Task: estimate the PET-MAD-S 1.6 (machine-learned potential) result for Al2S3 (R-3c) (remark: without LO-TO splitting).
Answer: top zone-centre optical mode 425 cm-1

Task: estimate the PBEsol result for SnZn2Se3 (Immm).
Answer: formation enthalpy -0.4 eV atom⁻¹

Task: estimate the MEAM (force field) result for MoPt2-type Pt2V (+2.4% equibiaxial strain in (100)).
Answer: elastic strain energy 19.89 meV/atom and mean in-plane stress σ∥ (positive = tensile) 8.420 GPa

Q: What does MACE-MPA-0 (machine-learned potential) give for MgSrLi8B4O12 (P2/m)?
A: The mean atomic volume is 10 A^3/atom.

Task: estimate the r²SCAN0 result for ZnCdGeO4 (Imma).
Answer: calculated lowest direct bandgap 3.768 eV

Q: What does PET-OMat-S+D3(BJ) (machine-learned potential) give for LuTaO4 (lutetium tantalate) (R-3m)?
A: The bulk modulus B0 is 241 GPa.

Task: estimate the PBEsol result for SiGe5Sb8 (Pm).
Answer: mean atomic volume 32 A^3/atom

Q: What does PBE give for Mg5STe4 (I4/mmm)?
A: The formation enthalpy is -0.9 eV atom⁻¹.

Q: What does PBE give for GeO2 (Cc) (+0.75% biaxial strain in the (001) plane)?
A: The longest Ge–neighbour distance in the first coordination sphere is 1.775 Å and the strain along the (001) plane normal is -0.287 %.

Q: What does PBE+U give for MnSrLiF6 (Cc)?
A: The mean atomic volume is 14 A^3/atom.

Q: What does HSE06@PBE give for Be2MgP2 (P-3m1)?
A: The calculated band gap is 1.3 eV.

As measured, ZnTe (cubic ZnS type, F-43m) has a bulk modulus of 51 GPa (mean cation polyhedral modulus, equals crystal's by symmetry).
Task: estimate the CHGNet 0.3.0+D3(BJ) (machine-learned potential) result for ZnTe (zinc telluride) (P6222).
Answer: bulk modulus B0 60 GPa

Q: What does LDA give for Al2GaInP4 (Cm)?
A: The effective mass of electrons is 0.33 m_0.

Task: estimate the PET-OMAD-S (machine-learned potential) result for Li5PS4Cl2 (Amm2) (+1% biaxial strain in the (001) plane, other dimensions held).
Answer: elastic strain energy 0.870 meV/atom and mean in-plane stress σ∥ (positive = tensile) 0.763 GPa

Task: estimate the PET-OMat-S (machine-learned potential) result for RuCoSi2 (P4/mmm).
Answer: formation enthalpy -0.5 eV atom⁻¹

Task: estimate the PBEsol result for AlInN2 (P3m1) (+0.5% equibiaxial strain in (0001)).
Answer: lowest optical phonon frequency at Γ (imaginary shown as negative) 143.8 cm-1

Q: What does LDA give for 1T-hafnium diselenide?
A: The lowest optical phonon frequency at Γ (imaginary shown as negative) is 97.22 cm-1.

Q: What does PBE give for a sheet of AgI?
A: The formation enthalpy is -0.3 eV atom⁻¹.

In the lab, BN (hexagonal (layered), P63/mmc) shows a smallest direct gap of 6.42 eV (film, 300 K, photocurrent excitation spectroscopy).
Task: estimate the GW (G0W0@PBE) result for wurtzite boron nitride (-1% equibiaxial strain in (10-10)).
Answer: calculated lowest direct bandgap 10.32 eV

Q: What does optB88-vdW give for HfSSe (P3m1)?
A: The bulk modulus B0 is 40 GPa.

Q: What does r²SCAN give for Ti3O5 (C2/m) (+0.5% biaxial strain in the (100) plane)?
A: The longest O–neighbour distance in the first coordination sphere is 2.174 Å and the strain along the (100) plane normal is -0.540 %.

Q: What does PET-MAD-S 1.6 (machine-learned potential) give for Sn4C3Ge (P3m1) (-0.75% equibiaxial strain in (11-20))?
A: The elastic strain energy is 1.338 meV/atom and the mean in-plane stress σ∥ (positive = tensile) is -1.546 GPa.

Task: estimate the r²SCAN+rVV10 result for NbV2TiO8 (Cmm2) ([001]–[100] shear strain: +1.5%).
Answer: net spin moment 0.2 μB per atom

Q: What does HSE06 give for CdMg3O4 (Pm-3m) (-1% equibiaxial strain in (111))?
A: The calculated band gap is 2.6 eV.